Simulation summary

Crystal, Symmetry, System, Method, Remark, Result, measured
Cd2Zn2Se3Te, No. 6, -, hybrid DFT (HSE06), -, calculated widest gap near the Fermi level 1.690 eV; calculated gap between filled and empty levels 1.690 eV, -
CsRhSe2 (cesium rhodium selenide), No. 164, "point defect V_{Cs}^0, calculated in a cell of 36 atoms", DFT (PBEsol), "doubtful: the moment doesn't fit the electron count, so bands are partly filled on this k-mesh", calculated widest gap near the Fermi level 0.846 eV; calculated gap between filled and empty levels 0.000 eV, -
WO3 (tungsten trioxide), No. 57, -, DFT-LDA, -, calculated widest gap near the Fermi level 1.236 eV; calculated gap between filled and empty levels 1.236 eV, WO3 (P21/c): band gap = 2.7 eV (n-type)
HfSnPt2S8 (hafnium tin platinum sulfide), No. 1, -, LC-ωPBE, -, calculated widest gap near the Fermi level 6.105 eV; calculated gap between filled and empty levels 6.105 eV, -
Li2MnBr4, Cmmm, "Cl substituting for Br (5-fold site), 1 in 16", hybrid DFT (HSE06), -, calculated widest gap near the Fermi level 4.448 eV; calculated gap between filled and empty levels 4.448 eV; net spin moment of the cell 20 μB; largest spin moment on one atom 4.658 μB, -
cobaltite (cobalt sulfarsenide), -, -, DFT (PBEsol), -, calculated widest gap near the Fermi level 0.809 eV; calculated gap between filled and empty levels 0.809 eV, "band gap = 0.75 eV (cobaltite, 298 K)"
CaB2N3H13, No. 14, "point defect C_{N} (site 3 of 3), substituted fraction x = 1/12", DD-PBE0, -, calculated widest gap near the Fermi level 5.569 eV; calculated gap between filled and empty levels 5.569 eV; net spin moment of the cell 1 μB; largest spin moment on one atom 0.207 μB, -
MoI3, Pmmn, "neutral Mo-on-I antisite (site 2 of 4), 32-atom cell", r²SCAN+rVV10, -, calculated widest gap near the Fermi level 0.735 eV; calculated gap between filled and empty levels 0.735 eV, -
β-TaNO, P21/c, "Cu substituting for Ta, 1 in 8", GW (G0W0 from r²SCAN), -, calculated widest gap near the Fermi level 0.902 eV; calculated gap between filled and empty levels 0.749 eV, undoped TaNO (P21/c): band gap = 2.5 eV (approximate value)
1T-tin diselenide, -, "point defect P_{Se}, substituted fraction x = 1/18", HSE06+D3(BJ), -, calculated widest gap near the Fermi level 0.925 eV; calculated gap between filled and empty levels 0.000 eV, "undoped SnSe2 (1T layered hexagonal (trigonal), P-3m1): band gap = 1.21 eV (77.6 K, scanning tunneling spectroscopy)"
La2WO6, P21/c, "neutral H interstitial, 36-atom cell", CAM-B3LYP, doubtful, calculated widest gap near the Fermi level 4.547 eV, -
Ga8Te4Se3S, No. 1, "point defect V_{Te}^0 (site 1 of 4), calculated in a cell of 32 atoms", HSE06+D3(BJ), -, calculated widest gap near the Fermi level 0.589 eV; calculated gap between filled and empty levels 0.589 eV, -